1. ferroelectric LiTaO₃ in R3c, +1.5% [112̄0] uniaxial strain: GGA-PBE energy relative to the unstrained structure 1.422 meV atom⁻¹, applied uniaxial stress (σ > 0 for tension) 2.831 GPa
2. ordered Ge₀.₂₅Si₀.₇₅O₂ in P4̄m2, 3 GPa: HSE06@PBE computed VBM–CBM gap 6.73 eV
3. FeCoW₂O₈ in P2, under biaxial strain of +3% in the (001) plane: GGA-PBE largest local magnetic moment (spin contribution) 3.707 Bohr magnetons, energy relative to the unstrained structure 12.59 meV atom⁻¹, ⟨σ∥⟩ (tension positive) 6.208 GPa
4. ordered Ge₁.₅Si₁.₅N₄ in Pm, under biaxial strain of +1% in the (100) plane: HSE06@PBE computed VBM–CBM gap 4.27 eV
5. Pt₃S₂Se₄ in Cm: optB88-vdW (remark: doubtful) near-Fermi-level density of states (DOS, window half-width ≈ 0.2 eV) 0.163 states/eV per atom
6. PbGe₃SeSTe₂ in Pm: GGA-PBE formation energy -0.22 eV atom⁻¹
7. InGa₃Al₂N₆ in P3m1: PET-MAD-S 1.6 (machine-learned potential) lowest zone-center optical phonon frequency (negative if imaginary) 66.02 cm⁻¹
8. CsCdI₂Br in Fmmm: PBE+SOC conduction-band effective mass 0.25 m₀
9. RbAuO₂ in Cmcm, under biaxial strain of +2.4% in the (001) plane: PET-OMAD-S (machine-learned potential) cell volume per atom 22.6 A^3/atom [measured: unstrained RbAuO2 (Cmcm): volume 20.89 Å³/atom (diffraction)]
10. rutile SnO2 in P42/mnm, +2.4% biaxial strain in the (001) plane: LAK energy relative to the unstrained structure 12.99 meV atom⁻¹, ⟨σ∥⟩ (tension positive) 7.123 GPa
11. CuGaO₂ in Cmc2₁, 2.5 GPa: revTPSS (remark: doubtful) near-Fermi-level density of states (DOS, window half-width ≈ 0.2 eV) 0.096 states/eV per atom
12. Al4NPAs2 in I-4: MACE-MPA-0+D3(BJ) (machine-learned potential) isotropic shear modulus μ (Hill approximation) 39.54 GPa, Young's modulus (Voigt–Reuss–Hill average) 105.8 GPa, C11 144.9 GPa, C12 92.63 GPa, C13 93.41 GPa, C33 131.4 GPa